First-principles data

| Compound | Space group | Case | Functional | Result | measured |
|---|---|---|---|---|---|
| β-RuTa | - | - | MS2 | mean atomic volume 15.5 Å³ per atom | volume = 16.19 Å³/atom (diffraction) |
| ordered CdSe0.5S0.25Te0.25 | Pmm2 | under uniaxial strain of +1.5% in the [100] direction | GGA-PBE | electron band mass 0.06 mₑ | - |